compound & symmetry & case & experiment & theory & remark & top zone-centre optical mode [cm⁻¹] \\
\hline
orthorhombic In2GaAs3 & Imm2 & +2% biaxial strain in the (001) plane & - & DFT-PBE & without LO-TO splitting & 231 \\
diamond cubic Si & - & - & highest zone-centre phonon 520.2 cm⁻¹ (diamond, single crystal, 298 K, Raman scattering) & PET-OMAD-S (machine-learned potential) & without LO-TO splitting & 506 \\
2H-WSe2 & P6_3/mmc & -3.6% biaxial strain in the (0001) plane & unstrained WSe2 (P63/mmc): highest zone-centre phonon 310 cm⁻¹ (resonant Raman scattering) & optB88-vdW & without LO-TO splitting & 305 \\
MoSi2-type OsAl2 & - & - & - & PET-OMAD-S (machine-learned potential) & without LO-TO splitting & 447 \\
FePt2Co & Pmmm & - & - & PET-OMat-S (machine-learned potential) & without LO-TO splitting & 250 \\
wurtzite AlN & P6_3mc & +1.6% biaxial strain in the (10-10) plane, other dimensions held & AlN (F-43m): highest zone-centre phonon 646 cm⁻¹ (film, infrared spectroscopic ellipsometry) & DFT (LDA) & without LO-TO splitting & 710 \\
tetragonal Ca2AsVO6 & I4/m & - & - & PET-OMat-S (machine-learned potential) & without LO-TO splitting & 712 \\
PbCaNb2O6 & P4/mmm & - & - & SevenNet-l3i5 (machine-learned potential) & without LO-TO splitting & 670 \\
CsCl-type AgLa & Pm-3m & - & - & PET-MAD-S 1.6 (machine-learned potential) & without LO-TO splitting & 91 \\
fluorite-type CoSi2 & Fm-3m & at 12 GPa & - & GFN1-xTB (tight binding) & without LO-TO splitting & 392 \\
cubic HfSc3N4 & Pm-3m & - & - & DFT-PBE & without LO-TO splitting & 534 \\
BiSbSe3 & - & 2D form & - & MACE-MPA-0 (machine-learned potential) & without LO-TO splitting & 215 \\
Mg2ZrTiO6 & P4/mmm & - & - & MACE-MPA-0 (machine-learned potential) & without LO-TO splitting & 828 \\
CaTiO3 & P4mm & on the lattice of SrTiO3 & - & DFT (r2SCAN) & without LO-TO splitting & 636 \\
hexagonal LaAl3C3 & P6_3/mmc & - & - & PET-MAD-S 1.6 (machine-learned potential) & without LO-TO splitting & 772 \\
tetragonal AlPO4 & I-4 & -1.2% uniaxial strain along [110] & - & MACE-MPA-0 (machine-learned potential) & without LO-TO splitting & 1081 \\